DFT-PBE predicts that Hf2O6PbSr (space group Amm2) (-1.6% uniaxial strain along [010]) has a computed band gap of 3.44 eV. DFT-PBE gives HfO8TiW2 (space group Cmm2) (-0.75% biaxial strain in the (001) plane) a computed band gap of 0.00 eV. DFT-PBE gives Cd3Mg2STe4 (space group Cm) (-1.6% uniaxial strain along [010]) a computed band gap of 1.04 eV. PBEsol+SOC predicts that B1 SeSr has a computed band gap of 1.99 eV. Experimentally, it has a band gap of 3.81 eV (single crystal, optical spectra). DFT-PBE gives CdHg2MgSTe3 (space group Pm) (remark: doubtful: the gap is so narrow that the bands may be crossed or inverted) a computed band gap of 0.04 eV. AM05 gives Mg2Th (space group Fd-3m) a computed band gap of 0.00 eV. PBE+SOC predicts that ZrTiSi2 (space group P21/m) (+1.6% biaxial strain in the (001) plane) has a computed band gap of 0.00 eV. HSE06@PBE gives AlBN2 (space group P3m1) (-4.5% biaxial strain in the (0001) plane, other dimensions held) a computed band gap of 4.63 eV. WC predicts that hcp Co (space group P63/mmc) (+1.6% biaxial strain in the (0001) plane) has a computed band gap of 0.00 eV. When unstrained Co (P63/mmc) is measured, the band gap is 0 eV (a metal, no gap). LDA (VWN) gives HISe2Y2 (space group Pmm2) (remark: doubtful: the gap is so narrow that the bands may be crossed or inverted) a computed band gap of 0.11 eV. DFT-HSE06 gives BO4V (space group I-4) (at 4 GPa) a computed band gap of 4.46 eV. LDA+U predicts that F6TiTl2 (space group P-3m1) has a computed band gap of 3.65 eV. HSE06@PBE gives a sheet of GeBi2Se2Te2 a computed band gap of 0.75 eV. DFT-PBEsol gives RuCoSn8 (space group I-4c2) a computed band gap of 0.00 eV. HSE06@PBE gives wurtzite GaN (space group P63mc) a computed band gap of 2.92 eV. In the lab, it shows a band gap of 3.42 eV (wurtzite, 300 K). DFT-r2SCAN gives C6Ta2VW3 (space group Cm) a computed band gap of 0.00 eV.